| crystal | symmetry | case | functional | remark | result | lab value |
|---|---|---|---|---|---|---|
| intermetallic HoFe₃Zn₂ | P6/mmm | - | DFT-PBEsol | - | E_form -0.05 eV per atom | - |
| Ti₂SSe₃ | Pmm2 | - | r2SCAN+rVV10 | - | E_form -1.23 eV per atom | - |
| manganese chromium iron silicide (Mn₃Cr₅Fe₃Si₅) | R3m | (0001) in-plane biaxial strain of +1.5% | DFT-PBEsol | doubtful | net magnetic moment μ 0.00 μB per atom | - |
| NbSnS₂Se₂ | P3̄m1 | - | LDA+SOC | - | density of states within about 0.2 eV of the Fermi energy 0.410 states/eV per atom | - |
| sodium hydrogen selenide (NaHSe) | C2/m | - | DFT (LDA) | doubtful: it relaxed to a cell whose proportions differ from the given one's by over 8% | energy at which optical absorption first reaches 10 per micrometre 3.429 eV; reflectivity at 589 nm 14.27 %; refractive index at 589 nm 2.214; imaginary refractive index (589 nm) 0.017; refractive index at 193 nm 1.517; imaginary refractive index (193 nm) 1.196 | - |
| niobium chromium carbide (Nb₃CrC₃) | R3m | - | MS-PBEl | - | density of states within about 0.2 eV of the Fermi energy 0.286 states/eV per atom | - |
| intermetallic TaTiCo₂ | P4/mmm | -4.5% [001] uniaxial strain, lateral dimensions fixed | DFT (r2SCAN) | - | average nearest-neighbor distance 2.566 Å; shortest center-to-vertex distance in the Ta coordination polyhedron 2.566 Å; distance from Ta to its farthest first-shell neighbor 3.084 Å | - |
| intermetallic Nb₃MoRu₂ | P4/mmm | +2% biaxial strain parallel to (001), zero out-of-plane strain | DFT (r2SCAN) | - | average nearest-neighbor distance 2.765 Å; shortest center-to-vertex distance in the Mo coordination polyhedron 2.774 Å; distance from Mo to its farthest first-shell neighbor 2.774 Å | - |
| Ir2Si | Fm-3m | - | LDA (VWN) | - | density of states within about 0.2 eV of the Fermi energy 0.843 states/eV per atom; average vF 6.434 10⁵ m/s | - |
| lithium cadmium aluminum telluride (LiCd₂AlTe₄) | I4̄2m | - | MACE-MPA-0+D3(BJ) (machine-learned potential) | without LO-TO splitting | maximum zone-center phonon frequency (no LO-TO splitting) 335 1/cm | - |
| hexagonal rubidium hexafluoromanganate(IV) | - | FM state | DFT-PBEsol | - | maximum local spin moment 2.377 μB | - |
| C₇H₅NO₅ | P1̄ | (100) in-plane biaxial strain of -1.6% | HSE06+D3 | - | theoretical electronic band gap 3.62 eV | - |
| L12 ErPt₃ | - | - | PET-OMat-S (machine-learned potential) | - | K0 173 GPa | - |
| C₁₄H₈ClNO₂ | P2₁2₁2₁ | - | rVV10 | - | theoretical electronic band gap 1.71 eV | - |
| Mn2Cr3GaS8 | R-3m | - | hybrid DFT (HSE06) | not the ground state | net magnetic moment μ 1.36 μB per atom | - |
| intermetallic CoIr₃ | Pm3̄m | (001) in-plane biaxial strain of +1.2% | SCAN+rVV10 | - | theoretical electronic band gap 0.00 eV | - |
| titanium hafnium vanadium oxide (TiHf₂VO₈) | C222 | - | HSE12 | - | maximum local spin moment 0.880 μB | - |
| In₄AlP₄Sb | Imm2 | (001) in-plane biaxial strain of +1.5% | hybrid DFT (HSE06) | - | theoretical electronic band gap 0.99 eV | - |
| magnesium zinc molybdenum nitride (MgZnMo₂N₄) | P3̄m1 | -2.4% axial strain in the [0001] direction | PET-OMat-S (machine-learned potential) | - | strain energy 10.10 meV per atom; uniaxial stress (+ tensile, − compressive) -13.69 GPa | - |
| ScAsS₄ | I4̄ | - | DFT-PBEsol | doubtful | static dielectric constant ε0 14.2 | - |
| CH₅NSe₂ | Pc | at 4 GPa | HSEsol | - | theoretical minimum direct band gap 1.590 eV | - |
| Fe2AlB2 | Cmmm | +0.8% biaxial strain in the (001) plane | DFT-PBEsol | - | unit-cell parameter a 2.918 Å; lattice constant b 11.09 Å; lattice parameter c 2.776 Å; theoretical density 5.929 g/cm3; average nearest-neighbor distance 2.006 Å; shortest center-to-vertex distance in the Al coordination polyhedron 2.285 Å | Fe2AlB2 (Cmmm): a = 2.923, b = 11.027, c = 2.865 Å (powder XRD, on the paper's own axes) |
| C40 chromium disilicide | P6₂22 | - | hybrid DFT (HSE06) | - | theoretical electronic band gap 1.40 eV | band gap 0.3 eV (approximate) |
| In₃BAs₂Sb₂ | P3m1 | - | r2SCAN+D3(BJ) | doubtful: it includes the strain energy of another functional's geometry | E_form 0.15 eV per atom | - |